Compound; Space group; Theory; Result; lab value
KAuTe; Cmcm; HSE06; calculated least direct gap 2.76 eV; -
pirquitasite (Ag2ZnSnS4); I-4; r²SCAN; calculated least direct gap 0.91 eV; -
RbK2LuV2O8; P-3m1; HSE06; calculated least direct gap 5.11 eV; -
Cs2NaGaAs2; Ibam; HSE06; calculated least direct gap 1.85 eV; -
Ag3AuSe2; Cmme; HSE06; "calculated least direct gap 1.58 eV; density 6.76 g/cm³; energy above competing phases 11 meV/atom"; "Ag3AuSe2 (I4132): band gap 0.9 eV (powder, diffuse reflectance); Ag3AuSe2 (fischesserite, I4132): density 9.05 g/cm³ (calculated from X-ray cell)"
K2Ni3S4; Fddd; HSE06; calculated least direct gap 2.44 eV; -
anatase TiO2; I4_1/amd; HSE06; calculated least direct gap 3.99 eV; smallest direct gap 3.5 eV (anatase)
rhombohedral YOF; -; HSE06; calculated least direct gap 6.64 eV; band gap 7.2 eV (powder)